Computed values

Within DFT-PBEsol, InGaAl2S6 (space group Cm, #8) (remark: doubtful) is found to have a direction-averaged hole mass m_h (harmonic mean) of 1.002 m0.

Within GFN1-xTB (tight binding), Ga2Al5As7 (space group C2, #5) (C2 order with 43% unlike pairs) is found to have a total energy minus that of the C2 configuration in which 48% of pairs are unlike of 1.553 meV per atom.

Within DFT (LDA), GeSiO4 (space group Cmmm, #65) (+1.5% biaxial strain in the (001) plane) is found to have a total energy per atom referenced to zero strain of 5.433 meV per atom and an average in-plane stress (tensile positive) of 6.684 GPa.

Within DFT-PBEsol, Si2GeO6 (space group C222) (-1% uniaxial strain along [100]) is found to have an electron effective mass m* of 0.54 m0.

TaNbVN3 (space group P-6, #174) (+2% biaxial strain in the (11-20) plane) was studied in DFT-PBE, where its computed E_g equals 0.00 eV.

Ni8As6BiSb (space group Fmm2, #42) (+1.5% uniaxial strain along [001]) was studied in SevenNet-l3i5 (machine-learned potential), where its V/N equals 15.6 Å^3/atom.

InAlSb2 (space group P3m1, #156) (+1.2% biaxial strain in the (0001) plane) was studied in SevenNet-0 (machine-learned potential) (remark: without LO-TO splitting), where its top zone-centre optical mode equals 269 1/cm.

Ga7P6As (space group Imm2, #44) (+2% uniaxial strain along [100], other dimensions held) was studied in DFT-PBE, where its direction-averaged hole mass m_h (harmonic mean) equals 0.173 m0, its total energy per atom referenced to zero strain equals 3.616 meV per atom and its uniaxial stress (tension positive) equals 2.817 GPa.

Within DFT-PBEsol, Au3TaSe2Te2 (space group Cmm2, #35) (remark: without LO-TO splitting) is found to have a top zone-centre optical mode of 243 1/cm.

Within PBE+D3(BJ), Ga8Te2Se5S (space group P3m1, #156) is found to have a calculated density of 5.023 g/cm³, an average nearest-neighbor distance ⟨d_NN⟩ of 2.483 Å, an a of 3.838 Å, a c-axis length of 32.13 Å and a mean distance between the gallium site and the 4 closest atoms of 2.503 Å.

Within MACE-MPA-0 (machine-learned potential), B4 MgO is found to have a ΔE (vs. R-3m phase) of 12.98 meV per atom.

Sn5Si9 (space group R3m) was studied in DFT-PBE, where its a equals 4.170 Å, its c-axis length equals 71.59 Å, its calculated density equals 3.910 g/cm³, its average nearest-neighbor distance ⟨d_NN⟩ equals 2.475 Å, its minimum distance from Si to its nearest neighbors equals 2.351 Å and its longest center-to-vertex distance in the Si coordination polyhedron equals 2.630 Å.

Within DFT-PBEsol, Co2NiSi6 (space group Immm, #71) is found to have a near-Fermi-level density of states (DOS, window half-width ≈ 0.2 eV) of 0.215 states/eV per atom.

Sc4GaN5 (space group C2/m) was studied in DFT-PBEsol, where its mean distance between the gallium site and the 6 closest atoms equals 2.194 Å.

Within DFT (LDA), Sn3Sb4 (space group P63/m, #176) (remark: without LO-TO splitting) is found to have a top zone-centre optical mode of 175 1/cm.

MnGeO3 (space group R3c, #161) (at 7.5 GPa) was studied in PET-OMat-S (machine-learned potential) (remark: not the ground state), where its V/N equals 10.0 Å^3/atom. In the lab, MnGeO3 (Pbca) at ambient pressure shows a volume of 12.20 Å³/atom (diffraction).

LiGa3 (space group Pm-3m, #221) (on the lattice of LiAl3) was studied in DFT-PBEsol, where its frequency of the lowest Γ-point optical mode (negative values denote imaginary frequencies) equals 94.08 1/cm.

Within DFT (LDA), ZnGePAs (space group R3m, #160) is found to have a near-Fermi-level density of states (DOS, window half-width ≈ 0.2 eV) of 0.207 states/eV per atom and an average v_F of 4.712 10⁵ m/s.

Cd2PCl (space group R3m) (+0.8% biaxial strain in the (0001) plane) was studied in vdW-DF-cx, where its V/N equals 28.0 Å^3/atom.

A sheet of HfSSe was studied in PET-MAD-S 1.6 (machine-learned potential), where its in-plane ⟨Y_2D⟩ equals 68.67 N/m.

SbAlO3 (space group P4mm, #99) was studied in rev-vdW-DF2, where its calculated density equals 5.662 g/cm³, its average nearest-neighbor distance ⟨d_NN⟩ equals 1.912 Å, its a equals 3.591 Å, its c-axis length equals 4.476 Å and its mean distance between the aluminum site and the 5 closest atoms equals 1.862 Å.

Within PET-OMat-S (machine-learned potential), Cu2ZnSnS4 (space group I-4, #82) (+0.5% uniaxial strain along [001]) is found to have a V/N of 20.4 Å^3/atom. Experiment gives unstrained Cu2ZnSnS4 (I-4) a volume of 20.02 Å³/atom (293 K, diffraction).

GeZnSe2 (space group P4mm) (at 6 GPa) was studied in rev-vdW-DF2, where its near-Fermi-level density of states (DOS, window half-width ≈ 0.2 eV) equals 0.338 states/eV per atom and its average v_F equals 4.550 10⁵ m/s.

Within PBE+D3(BJ), a sheet of Zn2PCl is found to have a computed minimum direct band gap of 0.185 eV.

Within DFT-PBEsol, ScCu2InO4 (space group C2/m) (+3.6% biaxial strain in the (100) plane, other dimensions held) is found to have an average nearest-neighbor distance ⟨d_NN⟩ of 1.929 Å, a minimum distance from O to its nearest neighbors of 1.837 Å and a longest center-to-vertex distance in the O coordination polyhedron of 1.845 Å.

NiAs-type PdSb was studied in DFT-PBE, where its calculated density equals 8.967 g/cm³, its average nearest-neighbor distance ⟨d_NN⟩ equals 2.782 Å, its a equals 4.141 Å, its c-axis length equals 5.690 Å and its mean distance between the palladium site and the 8 closest atoms equals 2.798 Å. Experiment gives it a density of 9.41 g/cm³ (sudburyite, calculated from X-ray cell) and a = 4.078, c = 5.592 Å (B8_1 (NiAs type)).

In4P3As (space group R-3m) (-1.6% biaxial strain in the (10-10) plane) was studied in DFT-PBEsol, where its near-Fermi-level density of states (DOS, window half-width ≈ 0.2 eV) equals 0.481 states/eV per atom, its total energy per atom referenced to zero strain equals 4.355 meV per atom and its average in-plane stress (tensile positive) equals -2.191 GPa.

WMoP2I2 (space group P-6m2, #187) was studied in SevenNet-l3i5 (machine-learned potential) (remark: doubtful: it includes the strain energy of another functional's geometry), where its formation energy from the elements equals 0.16 eV/atom.

Within PBE+D3(BJ), Sn3S5Se (space group P3m1) (+1.5% biaxial strain in the (0001) plane) is found to have a total energy per atom referenced to zero strain of 4.278 meV per atom and an average in-plane stress (tensile positive) of 1.979 GPa.

Within DFT-PBE, CdZnTe2 (space group P-4m2) (-0.8% uniaxial strain along [001]) is found to have a direction-averaged hole mass m_h (harmonic mean) of 0.155 m0, a total energy per atom referenced to zero strain of 0.252 meV per atom and a uniaxial stress (tension positive) of -0.239 GPa.

Within PET-OMat-S (machine-learned potential), BeMg3O4 (space group I-42m) is found to have a Voigt–Reuss–Hill shear modulus of 70.75 GPa, an aggregate Young's modulus Y (VRH) of 179.8 GPa, an elastic constant C11 of 197.5 GPa, an elastic constant C12 of 97.93 GPa, an elastic constant C13 of 103.9 GPa and an elastic constant C33 of 171.9 GPa.

NiPt (space group R-3m, #166) (-1.2% uniaxial strain along [0001]) was studied in DFT-PBEsol, where its net magnetization equals 0.50 μ_B/atom. When unstrained Ni0.5Pt0.5 (alloy, Fm-3m) is measured, the saturation moment per atom is 0.22 μB (average moment per atom).